Calculated properties

With HSE06, we obtain for Li2O2 (space group R3m) a calculated direct band gap of 4.07 eV. When Li2O2 (P63/mmc) is measured, the optical gap is 3.0 eV (powder, 295 K, UV/Vis diffuse reflectance).